Benchmark for GdPb3 (Pm-3m)

Formation energy: calculated: r2SCAN+rVV10 -0.402 eV/atom; PBE -0.338 eV/atom; r2SCAN -0.383 eV/atom | lab: -42.88 kcal/mol, or -0.4649 eV/atom (formation enthalpy, AuCu3 type, 298 K, DTA); -180 kJ/mol, or -0.4664 eV/atom (formation enthalpy, powder, direct calorimetry)
Volume: calculated: r2SCAN 28.8 Å³/atom; PBE 29.63 Å³/atom; r2SCAN+rVV10 28.19 Å³/atom | lab: 28.13 Å³/atom (diffraction)